Crystal	Symmetry	System	Theory	Remark	Result	measured
C4 Si1 Ta1 V2	P3m1, #156	-1% biaxial strain in the (10-10) plane	HSE06 hybrid DFT	-	calculated E_gap 0.00 eV	-
Ca3 Y1	Pm-3m, #221	-	r2SCAN meta-GGA	-	atomic volume 40.3 Å³/atom	-
Ge1 Si7	I-42m, #121	+1% biaxial strain in the (001) plane	revTPSS	-	elastic strain energy 0.835 meV/atom; average in-plane stress (σxx + σyy)/2 (tensile > 0) 1.608 GPa	-
As6 B1 Ga3 In2	Pmm2, #25	-	r2SCAN meta-GGA	without LO-TO splitting	highest Γ-point phonon frequency 557 1/cm	-
Dy1 O8 V2 Y1	I-4m2, #119	-	PBEsol+SOC	-	maximum local spin moment 4.772 Bohr magnetons; highest atom-resolved orbital moment mL in absolute value 2.730 Bohr magnetons; enthalpy of mixing ΔH_mix from the I41/amd end members YVO4 and DyVO4 1.902 meV/atom	-
lanthanum yttrium oxide (LaYO3)	P-3m1, #164	-	GGA-PBEsol	-	atomic volume 14.6 Å³/atom	-
Au1 Bi1 Ca2	Fm-3m, #225	-0.75% biaxial strain in the (001) plane	HSE06 hybrid DFT	-	atomic volume 27.2 Å³/atom	-
Ba2 Ga1 O6 V1	Fm-3m, #225	-	r2SCAN meta-GGA	-	lowest zone-center optical phonon frequency (negative if imaginary) 86.72 1/cm	-
Hf4SbAs3Bi4	I4mm	-	PET-OMat-S (machine-learned potential)	-	atomic volume 24.8 Å³/atom	-
zinc-blende cadmium selenide	F-43m, #216	-1.5% biaxial strain in the (111) plane	SevenNet-0 (machine-learned potential)	-	atomic volume 29.5 Å³/atom	unstrained CdSe (P63mc): volume = 28.05 Å³/atom (diffraction)
Al1 H1 Na1 Sb1	P6_3mc, #186	-	CAM-B3LYP	-	bulk modulus B0 30 GPa	-
Ti2Nb3N5	P-6m2	-	GGA-PBEsol	-	C13 119.2 GPa; C33 781.5 GPa; C44 159.3 GPa; maximum local spin moment 0.194 Bohr magnetons; Poisson's ratio from the Hill-averaged bulk and shear moduli 0.242; longitudinal wave velocity of the polycrystalline aggregate 8.818 km/s	-
Al1 As1 B1 Sb1	Pmm2, #25	-	r2SCAN meta-GGA	-	longest As bond length in the first coordination shell 2.430 Å	-
Ba2SrMgS4	Cmmm	-	WC	-	calculated E_gap 2.01 eV	-
Ge1 S1 Sn1 Te1	C2/m, #12	-	HISS	-	calculated Eg^dir 0.174 eV	-
Ag1 Cu1 Zr4	Cmmm, #65	-	r2SCAN meta-GGA	-	average DOS within approximately ±0.2 eV of the Fermi level 0.598 states/eV per atom; direction-averaged ωp 3.718 eV; directionally averaged resistivity–mean free path product 17.07 10⁻¹⁶ Ω m²	-